First-principles data

Formula; Space group; Case; Method; Remark; Result; lab value
orthorhombic Be2 Se1 Te1; Cmmm; (221) facet; r²SCAN+rVV10; -; E_surf 0.52 J m-2; -
SiB2O5; Pna21; -; r2SCAN; -; "density 2.20 g/cm^3; E_hull (compound itself excluded from the hull) 42 meV atom⁻¹; cohesive energy 6.59 eV/atom"; -
hexagonal Ag3 B1 Be6 O9; P-62m; -; HSE06; -; calculated band gap 3.18 eV; -
cherepanovite (rhodium monoarsenide); -; (210) facet; r²SCAN+rVV10; -; WF 5.05 eV; -
triclinic Ni5 Pt6; P1; -; r2SCAN; -; total magnetic moment per atom 0.60 Bohr magnetons per atom; -
beta-zirconium monosilicide; -; elements: metals; r2SCAN; -; E_form of the lowest-energy stoichiometric antisite pair 5.67 eV; -
monoclinic Li1 Mg3 N10 Na1 W5; Pm; -; r2SCAN; -; calculated band gap 0.00 eV; -
Zr2Ti2N3; Cmmm; -; r2SCAN; -; "elongation of the Wulff polyhedron 1.2; flatness of the equilibrium crystal habit 1.03; fraction of the Wulff shape covered by the predominant {hkl} family 69 %; weighted surface energy of the Wulff shape 1.72 J m-2; formation energy of a 5 nm nanoparticle -1.552 eV/atom; sphericity (Wulff construction) 0.82"; -
tetragonal Al1 Na1 Se2; I4/mcm; -; r2SCAN; -; volume 23.1 Å³ per atom; Al1 Na1 Se2 (C2/c): volume 24.88 Å³/atom (diffraction)
rhombohedral Ni17 Y2; R-3m; elements: metals; r2SCAN; -; E_form of the lowest-energy stoichiometric antisite pair 1.92 eV; -
rhombohedral Ga1 O11 Ti21; R3m; -; r2SCAN; -; "weighted surface energy of the Wulff shape 1.25 J m-2; fraction of the Wulff shape covered by the predominant {hkl} family 59 %; flatness of the equilibrium crystal habit 2.8; elongation of the Wulff polyhedron 1; sphericity (Wulff construction) 0.72; formation energy of a 5 nm nanoparticle -1.797 eV/atom"; -
orthorhombic Cr1 N4 Zn3; Pmn2_1; (230) facet, NM calculation; r2SCAN; -; E_surf 1.13 J m-2; -
Zn2(NH3)Se2; Pmn21; As on Se's site; the study of a defect (r²SCAN+rVV10, against HSE06's band edges, with one trapped carrier's self-interaction removed); -; defect formation energy E_f (EF at midgap, most favorable chemical potentials) 0.45 eV; -
triclinic As1 Ge8 Mg16 N31 Sn8; P1; (100) facet; r2SCAN; may be polar; E_surf 1.65 J m-2; -
monoclinic Br2 Cd2 Sb1; P2_1; (001) facet, against: TiO2; r²SCAN+rVV10; -; "semilocal ionization energy 5.92 eV; electron affinity Eea calculated with a semilocal XC functional 4.56 eV"; -
tetragonal Al5 Ge1 Na1; P4/nmm; -; r²SCAN+rVV10; -; total magnetic moment per atom 0.00 Bohr magnetons per atom; -